Task: estimate the hybrid DFT (HSE06) result for the Nb_Cu defect in beta-CuCNS [P63mc] (1 out of 8).
Answer: theoretical widest gap near the Fermi level 1.408 eV and theoretical gap between filled and empty levels 1.290 eV
In the lab, undoped CuCNS (P63mc) shows a band gap of 3.6 eV.

Q: What does hybrid DFT (HSE06) give for the Va_K^0 defect in potassium lithium zinc telluride KLiZnTe2 [I-4m2] (calculated in a cell of 25 atoms)?
A: The theoretical widest gap near the Fermi level is 2.384 eV and the theoretical gap between filled and empty levels is 0.000 eV.

Q: What does GFN1-xTB (tight binding) give for the N_C defect in Si4CGe3 [I-42m] (1 out of 8)?
A: The theoretical widest gap near the Fermi level is 0.231 eV and the theoretical gap between filled and empty levels is 0.000 eV.

Q: What does PBE0 give for CdHg3Zn2Te6 [Pm]?
A: The theoretical widest gap near the Fermi level is 1.344 eV and the theoretical gap between filled and empty levels is 1.344 eV.

Task: estimate the r2SCAN+D3(BJ)-ATM result for the Lu_Sr defect in double perovskite MoCaSr2O6 (1 out of 8).
Answer: theoretical widest gap near the Fermi level 2.673 eV and theoretical gap between filled and empty levels 0.000 eV
When undoped MoCaSr2O6 (P21/c) is measured, the optical gap is 2.7 eV (at room temperature, from the onset of optical absorption).

Q: What does DSH give for C substituting for N (site 2 of 4) in Y6ScGaN8 [R-3m] (1 in 24)?
A: The theoretical widest gap near the Fermi level is 0.835 eV, the theoretical gap between filled and empty levels is 0.835 eV, the net spin moment of the cell is 1 μB and the largest spin moment on one atom is 0.618 μB.

Task: estimate the DFT (PBEsol) result for the Va_Se^0 defect (site 1 of 2) in Ba3SSe2 [C2/c] (calculated in a cell of 36 atoms) (remark: doubtful: the moment doesn't fit the electron count, so bands are partly filled on this k-mesh).
Answer: theoretical widest gap near the Fermi level 1.350 eV and theoretical gap between filled and empty levels 0.000 eV

Task: estimate the hybrid DFT (HSE06) result for the Va_In^0 defect (next to 4 P) in Ga3In3P4As2 [Pmm2] (calculated in a cell of 24 atoms) (remark: doubtful: the moment doesn't fit the electron count, so bands are partly filled on this k-mesh).
Answer: theoretical widest gap near the Fermi level 0.824 eV, theoretical gap between filled and empty levels 0.000 eV, net spin moment of the cell 0.750 μB and largest spin moment on one atom 0.087 μB